CsGeI3 (space group R3m)
functional: r2SCAN+D3
lattice parameter a: 8.358 angstrom
c-axis length: 10.614 angstrom
experiment: a = 8.358, c = 10.61 Å (293 K, diffraction)

orthorhombic Ruddlesden–Popper La4310 (space group Cmce, orthorhombic)
functional: BEEF-vdW
lattice parameter a: 5.455 angstrom
cell parameter along the b axis: 28.100 angstrom
c-axis length: 5.573 angstrom
experiment: a = 5.413, b = 27.96, c = 5.462 Å (diffraction, on the paper's own axes)

monoclinic tungsten violet oxide
functional: HSE
lattice parameter a: 14.028 angstrom
cell parameter along the b axis: 3.770 angstrom
c-axis length: 17.681 angstrom
beta: 110.58 degrees
experiment: a = 18.318, b = 3.783, c = 14.028 Å (diffraction structure refinement, on the paper's own axes)

ZnB12O14(OH)10 (space group P21/c)
functional: RPBE
lattice parameter a: 11.999 angstrom
cell parameter along the b axis: 8.818 angstrom
c-axis length: 8.934 angstrom
beta: 101.83 degrees